Simulation summary

rock-salt ZrN (Fm-3m) / r²SCAN / elastic constant C44: 124.4 GPa / Poisson's ratio (Hill average): 0.252 / longitudinal speed of sound in a polycrystal: 8.097 km/s / transverse speed of sound in a polycrystal: 4.665 km/s / elastic Debye temperature: 672.4 K [experiment: C44 138 GPa (rock salt), Poisson's ratio 0.22 (sound velocity), Debye temperature 515 K (B1, calorimetric, computed per mole of metal atoms only, low-temperature specific heat)]
Cu11Ag3Ni2 (P3m1) / EAM (force field) / elastic constant C44: 23.02 GPa
BiSbSe3 (R3m) / MACE-MPA-0+D3(BJ) (machine-learned potential) / elastic constant C44: 18.87 GPa
CoPdPt (I4mm) / MACE-MPA-0 (machine-learned potential) / elastic constant C44: 112.4 GPa
Sr2HfNbO6 (P4/mmm) / SevenNet-0 (machine-learned potential) / elastic constant C44: 54.37 GPa
CsCl-type AlRh / GGA-PBE / elastic constant C44: 109.8 GPa / Poisson's ratio (Hill average): 0.294 / longitudinal speed of sound in a polycrystal: 6.326 km/s / transverse speed of sound in a polycrystal: 3.416 km/s / elastic Debye temperature: 475.9 K
Cd6Sb3As (R-3m) / MACE-MPA-0 (machine-learned potential) / elastic constant C44: 6.73 GPa / Poisson's ratio (Hill average): 0.425 / longitudinal speed of sound in a polycrystal: 2.613 km/s / transverse speed of sound in a polycrystal: 0.941 km/s / elastic Debye temperature: 101.6 K
Cu2ThH2 (P6/mmm) / SevenNet-0 (machine-learned potential) / elastic constant C44: 29.66 GPa / Poisson's ratio (Hill average): 0.380 / longitudinal speed of sound in a polycrystal: 4.183 km/s / transverse speed of sound in a polycrystal: 1.839 km/s / elastic Debye temperature: 267.2 K
LiMoSe2 (R-3m) / PET-OMAD-S (machine-learned potential) / elastic constant C44: 31.88 GPa / Poisson's ratio (Hill average): 0.282 / longitudinal speed of sound in a polycrystal: 4.129 km/s / transverse speed of sound in a polycrystal: 2.276 km/s / elastic Debye temperature: 293.6 K
B2 AlNi / GGA-PBEsol / elastic constant C44: 128.1 GPa / Poisson's ratio (Hill average): 0.305 / longitudinal speed of sound in a polycrystal: 6.787 km/s / transverse speed of sound in a polycrystal: 3.594 km/s / elastic Debye temperature: 525.6 K [experiment: C44 112.1 GPa (B2), Poisson's ratio 0.31 (CsCl type (B2))]
GaSb (P63mc), fixed InSb cell / GGA-PBE (remark: doubtful) / elastic constant C44: 17.77 GPa / Poisson's ratio (Hill average): 0.031 / longitudinal speed of sound in a polycrystal: 3.051 km/s / transverse speed of sound in a polycrystal: 2.123 km/s / elastic Debye temperature: 207.0 K [experiment: unstrained GaSb (F-43m): longitudinal speed of sound 4.26 km/s (298 K), transverse speed of sound 2.52 km/s, Debye temperature 266 K; unstrained GaSb (sphalerite, F-43m): Poisson's ratio 0.3]
Cr4MgS6 (R-3) / PET-OMat-S (machine-learned potential) / elastic constant C44: 52.66 GPa / Poisson's ratio (Hill average): 0.167 / longitudinal speed of sound in a polycrystal: 5.642 km/s / transverse speed of sound in a polycrystal: 3.567 km/s / elastic Debye temperature: 457.5 K
HfZr3S8 (R-3m) / MACE-MPA-0 (machine-learned potential) / elastic constant C44: 28.56 GPa
Ni2AgGe (Fm-3m), on the lattice of Ni2ZnGe / r²SCAN / elastic constant C44: 59.15 GPa / largest spin moment on one atom: 0.000 μB / Poisson's ratio (Hill average): 0.441
Hg2CdSeTe2 (P3m1) / GGA-PBE / elastic constant C44: 10.94 GPa / Poisson's ratio (Hill average): 0.344 / longitudinal speed of sound in a polycrystal: 2.809 km/s / transverse speed of sound in a polycrystal: 1.371 km/s / elastic Debye temperature: 140.1 K
rock-salt InAs (Fm-3m) / DFT-LDA / elastic constant C44: 19.82 GPa / Poisson's ratio (Hill average): 0.309 / longitudinal speed of sound in a polycrystal: 4.124 km/s / transverse speed of sound in a polycrystal: 2.169 km/s / elastic Debye temperature: 257.1 K [experiment: InAs (F-43m): Poisson's ratio 0.282 (isotropic average of measured elastic constants), longitudinal speed of sound 4.28 km/s, transverse speed of sound 2.35 km/s; InAs (sphalerite, F-43m): Debye temperature 249 K (0 K)]
Mg2Ca3 (P4/mbm) / GGA-PBE / elastic constant C44: 18.77 GPa / Poisson's ratio (Hill average): 0.327 / longitudinal speed of sound in a polycrystal: 4.624 km/s / transverse speed of sound in a polycrystal: 2.344 km/s / elastic Debye temperature: 239.6 K
Be5CdS3Te3 (P3m1) / PET-OMAD-S (machine-learned potential) / elastic constant C44: 27.72 GPa / Poisson's ratio (Hill average): 0.287 / longitudinal speed of sound in a polycrystal: 4.880 km/s / transverse speed of sound in a polycrystal: 2.669 km/s / elastic Debye temperature: 329.3 K
Si7Ge3Sn4 (R3m) / PET-OMAD-S (machine-learned potential) / elastic constant C44: 19.94 GPa / Poisson's ratio (Hill average): 0.322 / Vickers hardness (empirical estimate): 3.858 GPa / longitudinal speed of sound in a polycrystal: 4.726 km/s / transverse speed of sound in a polycrystal: 2.422 km/s / elastic Debye temperature: 279.2 K
HfSiC2 (P63mc) / PET-OMat-S+D3(BJ) (machine-learned potential) / elastic constant C44: 20.58 GPa / Poisson's ratio (Hill average): 0.373 / longitudinal speed of sound in a polycrystal: 5.527 km/s / transverse speed of sound in a polycrystal: 2.490 km/s / elastic Debye temperature: 355.0 K
rock-salt ScS (Fm-3m) / GGA-PBE / elastic constant C44: 34.25 GPa / Poisson's ratio (Hill average): 0.269 / longitudinal speed of sound in a polycrystal: 6.933 km/s / transverse speed of sound in a polycrystal: 3.895 km/s / elastic Debye temperature: 494.8 K
ZnSe (P63mc), on the lattice of ZnS / SevenNet-0 (machine-learned potential) / elastic constant C44: 13.70 GPa
rock-salt TaC (Fm-3m) / AM05 / elastic constant C44: 181.5 GPa / Poisson's ratio (Hill average): 0.230 / longitudinal speed of sound in a polycrystal: 6.683 km/s / transverse speed of sound in a polycrystal: 3.956 km/s / elastic Debye temperature: 588.4 K [experiment: C44 190 GPa (B1, single crystal, neutron data), Poisson's ratio 0.24 (face centered cubic), Debye temperature 489 K (calorimetric, computed per mole of metal atoms only, low-temperature specific heat)]
purple plague (AuAl2) (Fm-3m) / GGA-PBE / elastic constant C44: 47.61 GPa / Poisson's ratio (Hill average): 0.333 / longitudinal speed of sound in a polycrystal: 4.548 km/s / transverse speed of sound in a polycrystal: 2.276 km/s / elastic Debye temperature: 285.6 K [experiment: Debye temperature 192 K (from 197Au recoil-free fraction, Mössbauer recoil-free fraction)]
Ga3InAl2N6 (P31m) / PET-OMat-S (machine-learned potential) / elastic constant C44: 91.08 GPa / Poisson's ratio (Hill average): 0.242 / Vickers hardness (empirical estimate): 15.60 GPa / longitudinal speed of sound in a polycrystal: 7.539 km/s / transverse speed of sound in a polycrystal: 4.396 km/s / elastic Debye temperature: 634.8 K
PdBaO2 (P4/mmm) / MACE-MPA-0 (machine-learned potential) / elastic constant C44: 34.86 GPa / Poisson's ratio (Hill average): 0.290 / longitudinal speed of sound in a polycrystal: 4.505 km/s / transverse speed of sound in a polycrystal: 2.452 km/s / elastic Debye temperature: 318.3 K
face-centered cubic Li / PBEsol+SOC / elastic constant C44: 11.69 GPa / Poisson's ratio (Hill average): 0.320 [experiment: Li (cubic, Im-3m): Poisson's ratio 0.3734 (298 K)]
ZrCe2Se6 (P-3m1) / GGA-PBEsol (remark: doubtful) / elastic constant C44: 22.12 GPa / Poisson's ratio (Hill average): 0.380 / longitudinal speed of sound in a polycrystal: 3.919 km/s / transverse speed of sound in a polycrystal: 1.722 km/s / elastic Debye temperature: 198.4 K
Cd4MgS5 (I-4) / PET-MAD-S 1.6 (machine-learned potential) / elastic constant C44: 24.90 GPa / Poisson's ratio (Hill average): 0.379 / longitudinal speed of sound in a polycrystal: 4.386 km/s / transverse speed of sound in a polycrystal: 1.939 km/s / elastic Debye temperature: 223.5 K
Pd (Fm-3m) / PBE+SOC / elastic constant C44: 70.45 GPa / Poisson's ratio (Hill average): 0.380 / longitudinal speed of sound in a polycrystal: 4.383 km/s / transverse speed of sound in a polycrystal: 1.928 km/s / elastic Debye temperature: 261.4 K [experiment: C44 71.2 GPa (single crystal), Poisson's ratio 0.38 (polycrystalline average), longitudinal speed of sound 4.57 km/s (ultrasonic), transverse speed of sound 1900 m/s (fcc), Debye temperature 274 K (compiled low-temperature limit)]
L10 NiPt (P4/mmm) / SevenNet-0 (machine-learned potential) / elastic constant C44: 98.21 GPa / Poisson's ratio (Hill average): 0.364 / longitudinal speed of sound in a polycrystal: 4.594 km/s / transverse speed of sound in a polycrystal: 2.123 km/s / elastic Debye temperature: 299.8 K
Nb3RuO8 (R-3) / SevenNet-0 (machine-learned potential) / elastic constant C44: 62.04 GPa / Poisson's ratio (Hill average): 0.367 / longitudinal speed of sound in a polycrystal: 6.933 km/s / transverse speed of sound in a polycrystal: 3.179 km/s / elastic Debye temperature: 481.1 K